compound & symmetry & functional & ΔH$_f$ [eV/atom] & experiment \\
\hline
SmRh2 & Fd-3m & GGA-PBE & -0.68 & formation enthalpy = -196.5 kJ/mol, or -0.6789 eV/atom (direct synthesis calorimetry at 1273 K) \\
K2SO4 & Pnma & HSEsol & -2.02 & formation enthalpy = -1438 kJ/mol (orthorhombic) \\
rocksalt YbP & - & optB88-vdW & -1.29 & - \\
K1 O3 V1 & Pbcm & r2SCAN+D4 & -2.57 & formation enthalpy = -1170 kJ/mol (orthorhombic) \\
cubic TiBr$_4$ & - & SCAN & -1.34 & formation enthalpy = -616.5 kJ/mol (powder, 298.15 K, calorimetry of the direct reaction of titanium with bromine) \\
sigma-Ta$_2$Al & P4$_2$/mnm & r2SCAN+D3 & -0.30 & formation enthalpy = -34.2 kJ/mol (298 K, Knudsen effusion mass spectrometry) \\
B20 PtAl & - & optB86b-vdW & -1.04 & formation enthalpy = -1.04 eV/atom (298 K) \\
wurtzite ZnS & P63mc & HSE06 hybrid DFT & -0.97 & ZnS (β, F-43m): formation enthalpy = -203 kJ/mol, or -1.05 eV/atom \\